{"compound": "LaRu₂C₂", "space_group": "Fddd, No. 70", "method": "DFT (r2SCAN)", "imaginary part of the interband dielectric function at 0.5 eV": 38, "imaginary part of the interband dielectric function at 0.75 eV": 17, "imaginary part of the interband dielectric function at 1 eV": 12, "imaginary part of the interband dielectric function at 1.25 eV": 10, "imaginary part of the interband dielectric function at 1.5 eV": 15, "imaginary part of the interband dielectric function at 2 eV": 21}
{"compound": "Th₂Ni₄ZnSi₃", "space_group": "P-4m2, No. 115", "method": "DFT (r2SCAN)", "formation energy from the elements [eV/atom]": -0.76}
{"compound": "Mn₃O₄", "space_group": "Pbcm, No. 57", "method": "r²SCAN+U shifted to the HSE06 gap", "refractive index na at 589 nm": 2.68, "real part of the refractive index for E ∥ b at 589 nm": 2.74, "refractive index n in the crystallographic c direction at λ = 589 nm": 2.52, "experiment": "Mn3O4 (I41/amd): refractive index = 2.46 (at 671 nm, in the basal plane, immersion method); Mn3O4 (hausmannite, I41/amd): refractive index = 2.15 (at 671 nm, along c)"}
{"compound": "MoNi₂Pt", "space_group": "Pnma, No. 62", "method": "DFT (r2SCAN)", "number of 4d electrons per molybdenum atom in filled states": 5.3, "occupied Mo 4d band center relative to the Fermi level [eV]": -3.45, "number of 3d electrons per nickel atom in filled states": 8.8, "occupied Ni 3d band center relative to the Fermi level [eV]": -2.21, "number of 5d electrons per platinum atom in filled states": 8.9, "occupied Pt 5d band center relative to the Fermi level [eV]": -4.44}
{"compound": "BaEr₂Te₄", "space_group": "Pnma, No. 62", "method": "hybrid DFT (HSE06)", "remark": "4f levels left out", "theoretical E_gap [eV]": 1.34}
{"compound": "MnPaF₆", "space_group": "R-3, No. 148", "method": "r²SCAN+U shifted to the HSE06 gap", "direct absorption edge (α = 1 μm⁻¹) [eV]": 5.71, "theoretical optical absorption onset relative to Eg [eV]": 2.15, "direct absorption edge (α = 10 μm⁻¹) [eV]": 5.83, "absorption coefficient at 589 nm from direct transitions [per μm]": 0.00, "ideal solar cell efficiency for a 0.5 μm thick absorber with direct absorption only [%]": 0.0}
{"compound": "C₇H₄Cl₂N₄", "space_group": "P2₁/c, No. 14", "method": "r²SCAN+rVV10", "electron DOS mass mde [m0]": 2.1, "effective density of states at the conduction band edge at 300 K [per cm³]": 7.9e+19, "energy separation to the next conduction band [eV]": 0.00, "hole eff. mass [m0]": 5.4, "hole DOS mass mdh [m0]": 7.5, "300 K effective density of valence-band states NV [per cm³]": 5.1e+20}
{"compound": "CeUCl₆", "space_group": "P-6, No. 174", "method": "r²SCAN+U shifted to the HSE06 gap", "refractive index in the long-wavelength limit": 1.87, "optical dielectric constant": 3.49, "refractive index at 589 nm": 1.91, "long-wavelength refractive-index anisotropy": 0.051, "birefringence at 589 nm": 0.061, "direct absorption edge (α = 1 μm⁻¹) [eV]": 2.64}
{"compound": "MnVS₃", "space_group": "P2₁/m, No. 11", "method": "DFT (r2SCAN)", "ρλ product along the least favorable axis [×10⁻¹⁶ Ω m²]": 215}
{"compound": "Hf₂Fe₅SiB₂", "space_group": "P4/mbm, No. 127", "method": "DFT (r2SCAN)", "avg. Bader vol. (Hf) [Å3]": 11.8, "avg. Bader vol. (Fe) [Å3]": 11.5, "avg. Bader vol. (Si) [Å3]": 13.9, "avg. Bader vol. (B) [Å3]": 8.8}
{"compound": "ZrTaFe₂", "space_group": "Fm-3m, No. 225", "method": "DFT (r2SCAN)", "magnetic moment per atom [μB/atom]": 0.00}
{"compound": "Ca₄YbO(BO₃)₃", "space_group": "Cm, No. 8", "method": "r²SCAN shifted to the HSE06 gap", "refractive index in the long-wavelength limit": 1.63, "optical dielectric constant": 2.65, "refractive index at 589 nm": 1.64, "long-wavelength refractive-index anisotropy": 0.022, "birefringence at 589 nm": 0.021, "Abbe coefficient": 86}